{"compound": "ordered Sn0.5Si0.5O2", "space_group": "No. 113", "method": "LDA", "calculated smallest direct gap [eV]": 2.267}
{"compound": "(110)-oriented β-silicon carbide surface", "system": "15.4 Å slab, dangling bonds saturated with H", "method": "optB88-vdW", "calculated smallest direct gap [eV]": 1.871, "experiment": "bulk SiC (cubic, F-43m): smallest direct gap 6.0 eV (300 K)"}
{"compound": "zinc-blende GaN", "space_group": "F-43m", "system": "(110) surface, 6.4 Å film", "method": "GLLB-SC", "calculated smallest direct gap [eV]": 3.442, "experiment": "bulk GaN (β, F-43m): band gap 3.23 eV (300 K, direct)"}
{"compound": "6H-PbI2", "space_group": "P3m1", "system": "sheet, 2 layers", "method": "HSE06@PBE", "calculated smallest direct gap [eV]": 3.105, "experiment": "PbI2 (R-3m): band gap 2.8 eV (film, 2 layers, scanning tunnelling spectroscopy)"}